First-principles data

DFT (PBEsol) run on cubic MnFePtAl in F-43m finished: single-crystal elastic constant C12 = 183.2 GPa, single-crystal elastic constant C44 = 132.3 GPa, maximum site-projected spin moment = 2.961 Bohr magnetons, Hill-averaged Poisson ratio = 0.323, longitudinal wave velocity of the polycrystalline aggregate = 5.476 km s⁻¹, isotropic aggregate VS = 2.800 km s⁻¹
DFT (PBEsol) run on tetragonal CoPt in P4/nmm finished: single-crystal elastic constant C12 = 125.9 GPa, single-crystal elastic constant C13 = 196.1 GPa, single-crystal elastic constant C33 = 346.0 GPa, single-crystal elastic constant C44 = 133.2 GPa, maximum site-projected spin moment = 1.845 Bohr magnetons, Hill-averaged Poisson ratio = 0.305; vs lab value: CoPt (P4/mmm): ordered moment = 1.7 μB (for Co, on a powder)
DFT (PBEsol) run on cubic AgCoZnGa in F-43m finished: single-crystal elastic constant C12 = 142.5 GPa, single-crystal elastic constant C44 = 68.30 GPa, maximum site-projected spin moment = 0.506 Bohr magnetons, Hill-averaged Poisson ratio = 0.420
DFT (PBEsol) run on MnCo2Pd in P4mm finished: single-crystal elastic constant C12 = 87.14 GPa, single-crystal elastic constant C13 = 170.1 GPa, single-crystal elastic constant C33 = 246.3 GPa, single-crystal elastic constant C44 = 113.4 GPa, maximum site-projected spin moment = 3.406 Bohr magnetons, Hill-averaged Poisson ratio = 0.314
DFT (PBEsol) run on cubic NbMnRuIr in F-43m finished: single-crystal elastic constant C12 = 207.1 GPa, single-crystal elastic constant C44 = 132.3 GPa, maximum site-projected spin moment = 3.689 Bohr magnetons, Hill-averaged Poisson ratio = 0.329, longitudinal wave velocity of the polycrystalline aggregate = 5.457 km s⁻¹, isotropic aggregate VS = 2.757 km s⁻¹
DFT (PBEsol) run on CrAu3 in Pm-3m finished: single-crystal elastic constant C12 = 147.4 GPa, single-crystal elastic constant C44 = 39.51 GPa, maximum site-projected spin moment = 3.684 Bohr magnetons, Hill-averaged Poisson ratio = 0.418, longitudinal wave velocity of the polycrystalline aggregate = 3.468 km s⁻¹, isotropic aggregate VS = 1.302 km s⁻¹
DFT (PBEsol) run on LaIrCo2 in C2/m (remark: doubtful: it relaxed to a cell whose proportions differ from the given one's by over 8%) finished: single-crystal elastic constant C12 = 118.5 GPa, single-crystal elastic constant C13 = 48.66 GPa, single-crystal elastic constant C33 = 178.6 GPa, single-crystal elastic constant C44 = 17.70 GPa, maximum site-projected spin moment = 0.880 Bohr magnetons, Hill-averaged Poisson ratio = 0.330
DFT (PBEsol) run on cubic TaIrTiAl in F-43m (remark: not the ground state) finished: single-crystal elastic constant C12 = 163.3 GPa, single-crystal elastic constant C44 = 112.2 GPa, maximum site-projected spin moment = 1.395 Bohr magnetons, Hill-averaged Poisson ratio = 0.318, longitudinal wave velocity of the polycrystalline aggregate = 5.034 km s⁻¹, isotropic aggregate VS = 2.601 km s⁻¹